r2SCAN predicts that intermetallic La3Pd8Cu (space group #160) has an interband ε2 (0.5 eV) of 59, an interband ε2 (0.75 eV) of 41, an interband ε2 (1 eV) of 36, an interband ε2 (1.25 eV) of 28, an interband ε2 (1.5 eV) of 29 and an interband ε2 (2 eV) of 20.
r²SCAN+rVV10 shifted to the HSE06 gap gives ZnTiF6·6H2O (space group #148) a refractive index at 589 nm (across c) of 1.46 and a refractive index at 589 nm (along c) of 1.48.
r2SCAN gives YScIn2O6 (space group R3) a bulk over shear modulus of 2.53, a longitudinal sound speed of 6.62 km/s, a transverse sound speed of 3.37 km/s, a mean sound speed of 3.78 km/s, a Debye temperature of 479 K and a minimum lattice thermal conductivity of 1.3 W/(m K).
In experiments on FeCoRuSi (F-43m), the saturation moment per atom is 1.2 μB (5 K, isothermal magnetisation). r2SCAN predicts that iron cobalt ruthenium silicide (FeCoRuSi) (space group #216) has a net magnetic moment of 1.25 μB/atom.
r2SCAN gives Pt2AgZn (space group R-3m) a reflectance (450 nm) of 46 %, a reflectance (550 nm) of 56 %, a reflectance (633 nm) of 61 % and a reflectance (650 nm) of 62 %.
r²SCAN+rVV10 gives gallium oxide bromide (space group #29) a hole mass (along a) of 1.1 m_e, a hole mass (along c) of 1.5 m_e and a hole mass (along b) of 13 m_e.
r2SCAN gives intermetallic ZrPdAl5 (space group #123) a permittivity at 633 nm (ε1) of 2.7 and a permittivity at 633 nm (ε2) of 20.
r2SCAN predicts that Sc6Ge2BiTe3 (space group C2/m) has a states at the Fermi level of 0.25 per eV per atom.
r²SCAN+rVV10 predicts that nickel tungsten selenide (Ni2WSe4) (space group #121) has a states at Fermi level with spin-orbit coupling of 0.57 per eV per atom.
r2SCAN gives intermetallic Zn2Ga5Al2 (space group #2) a states at the Fermi level of 0.34 per eV per atom.
r2SCAN gives calcium iridium gallium phosphide (Ca2Ir4GaP3) (space group #115) a formation energy of -0.88 eV/atom.
r2SCAN gives intermetallic TmCoGa5 (space group #123) a volume of 16.5 Å³/atom.
r2SCAN predicts that lanthanum palladium platinum phosphide (La2Pd2Pt4P) (space group #139) has an electrons per atom (filled shells, Pt 5d) of 9.0, a band centre from the Fermi level (filled shells, Pt 5d) of -3.60 eV, an electrons per atom (filled shells, P 3p) of 3.6 and a band centre from the Fermi level (filled shells, P 3p) of -5.72 eV.
r2SCAN predicts that niobium nickel boride (NbNiB) (space group #12) has a permittivity at 633 nm (ε1) of 3.8 and a permittivity at 633 nm (ε2) of 21.
r²SCAN+rVV10 predicts that strontium platinum arsenide (Sr2PtAs2) (space group #12) has a states at the Fermi level of 0.34 per eV per atom.
r²SCAN+rVV10 predicts that Ni3Se4 (space group R-3m) has a net magnetic moment of 0.00 μB/atom.
r²SCAN with spin–orbit coupling predicts that silicon diarsenide (space group #62) has a r2SCAN gap with the coupling of 0.85 eV.
r²SCAN+rVV10 gives lanthanum tin bismuth nitride (La4SnBiN) (space group #63) a net spin moment (with spin-orbit coupling) of 1.28 μB per formula unit.
r2SCAN predicts that chalcopyrite BeGeN2 has a bulk over shear modulus of 1.35, a longitudinal sound speed of 9.17 km/s, a transverse sound speed of 5.60 km/s, a mean sound speed of 6.18 km/s, a Debye temperature of 879 K and a minimum lattice thermal conductivity of 2.6 W/(m K).
r2SCAN predicts that tantalum niobium sulfide (Ta4NbS8) (space group #194) has a bulk modulus of 96 GPa.
r2SCAN predicts that intermetallic MnPd14Sn (space group #123) has a nearest neighbours (Mn–Pd) of 2.76 Å, a nearest neighbours (Pd–Pd) of 2.77 Å and a nearest neighbours (Pd–Sn) of 2.78 Å.
r2SCAN predicts that Y4SbPS2 (space group P2/m) has a width of hyperbolic range of 0.00 eV and a mean interband ε2 from 800 to 2500 nm of 7.0.
r²SCAN+rVV10 predicts that NaPdPSe4 (space group I4/mcm) has a nearest neighbours (P–Se) of 2.22 Å, a nearest neighbours (Pd–Se) of 2.45 Å and a nearest neighbours (Na–Se) of 3.17 Å.
r2SCAN predicts that manganese copper germanide (Mn3Cu4Ge2) (space group #189) has a states at the Fermi level per eV per atom of its element (Mn 3d) of 0.29, a states at the Fermi level per eV per atom of its element (Cu 3d) of 0.060, a states at the Fermi level per eV per atom of its element (Ge 4s) of 0.056 and a states at the Fermi level per eV per atom of its element (Ge 4p) of 0.20.